- zinc-blende cadmium(II) telluride: HSE06 calculated band gap 1.6 eV [experimental value: band gap = 1.45 eV (cubic)]
- (01$\bar{1}$2)-oriented VTaC surface in P3m1, No. 156: r²SCAN surface energy γ 2.9 J/m²
- GaInAg$_2$Te$_2$Se$_2$ in C2, No. 5: r2SCAN+rVV10 calculated band gap 0.7 eV
- tricalcium uranate (Ca$_3$UO$_6$) in R$\bar{3}$, No. 148: HSE06 ε$_s$ 10
- CaAs in P$\bar{6}$2m, No. 189: r²SCAN calculated minimum direct band gap 1.23 eV
- yttrium indate (YInO$_3$) in Ibca, No. 73: r²SCAN net magnetization 0.0 Bohr magnetons per atom
- AgZn2AlTe4 in I-42m: r²SCAN density 5.44 g cm⁻³, E$_{hull}$ (compound itself excluded from the hull) 5 meV per atom, atomization energy per atom 2.81 eV per atom
- Sn$_2$Ga$_2$Ca$_3$GeO$_{12}$ in I4$_1$/acd, No. 142: Boltzmann equation in r2SCAN fractional contribution of intermode tunnelling to κ$_{ph}$ at room temperature from the phonon Boltzmann equation in r2SCAN 12.51 %, mean relative phonon linewidth at room temperature (BTE, r2SCAN) 1.29 %
- SnAgLi$_2$ in F$\bar{4}$3m, No. 216: r²SCAN B$_0$ 52 GPa
- calcium monophosphide (CaP) in P$\bar{6}$2m, No. 189: HSE06 calculated minimum direct band gap 1.74 eV
- CaGeTe$_2$ in P4/mmm, No. 123: r²SCAN E$_{form}$ -0.9 eV per atom
- (201)-oriented In$_4$BaSe$_7$ surface in Pmn2$_1$, No. 31: r2SCAN+rVV10 (remark: perhaps lowered by a distortion) surface energy γ 0.6 J/m²
- Fe$_{11}$WTb in Imm2, No. 44: r²SCAN (remark: 4f moments left out) largest site-resolved magnetic moment 2.93 Bohr magnetons, μ$_{0M}$ 1.74 T, spin polarization ratio at the Fermi energy (absolute value) 4 %, energetic preference for ferromagnetism over the lowest-lying alternative ordering 63 meV per magnetic atom
- lanthanum fluoroselenide (LaSeF) in P6$_3$/mmc, No. 194: r²SCAN lattice thermal conductivity along the a axis at room temperature from the Boltzmann transport equation with r2SCAN 5.31 W m-1 K-1, BTE-calculated b-direction phonon thermal conductivity κ$_{ph}$ at room temperature in r2SCAN 5.31 W m-1 K-1, lattice contribution to the c-axis thermal conductivity at room temperature from Boltzmann transport theory at the r2SCAN level 4.91 W m-1 K-1, κ-weighted median phonon MFP (r2SCAN, BTE, 300 K) 18.3 nm, r2SCAN-BTE orientationally averaged lattice thermal conductivity at room temperature in the isotopically pure limit 5.28 W m-1 K-1, four-phonon scattering fraction for heat-carrying modes at room temperature from the Boltzmann transport equation with r2SCAN 13.8 %
- InY$_3$O$_6$ in R$\bar{3}$, No. 148: MPB, on r2SCAN with the gap of HSE06 minimum wavelength for anomalous GVD in a waveguide 596 nm
- ThTl$_2$Te$_3$ in C2/m, No. 12: strained cells' stresses (r2SCAN+rVV10) longitudinal elastic constant supplied to AMSET 51 GPa
- SnZnCuAgTe$_4$ in I$\bar{4}$, No. 82, element: Cu: r²SCAN lowest r2SCAN phonon frequency among zone-center optical and cell-doubling modes 32 1/cm
- TiSnO4 in Cmm2: PBEsol B$_0$ 183 GPa
- CdGe$_2$I$_6$ in P$\bar{3}$1m, No. 162: r2SCAN+rVV10, without spin-orbit coupling, over all directions average electron effective mass 0.54 m₀
- α-iron(II) orthosilicate: r2SCAN+U G 46 GPa, elastic modulus 124 GPa [experimental value: shear modulus = 50.7 GPa (fayalite (olivine), single crystal, 298 K, isotropic average), Young's modulus = 141 GPa (296 K, from the bulk modulus and Poisson's ratio measured by Chung)]
- SrRuSi2 in Cmcm, (131) surface: r²SCAN (remark: perhaps lowered by a distortion) surface energy γ 1.0 J/m²
- zircon-type ScAsO4 in I41/amd: a photodiode's simulation (drift-diffusion, with HSE06's gap and AMSET on r2SCAN's bands) photodiode f$_{3dB}$ 3.54 GHz, bandwidth-efficiency product 2.14 GHz, J$_{sat}$ 2077.7 A/cm², photodiode quantum efficiency (QE) at 193 nm 61 %
- pseudobrookite-type TiSc$_2$O$_5$: r2SCAN+U+rVV10 volume 12 Å^3/atom
- (100)-oriented InPtY$_4$ surface in F$\bar{4}$3m, No. 216: r²SCAN surface energy γ 1.2 J/m²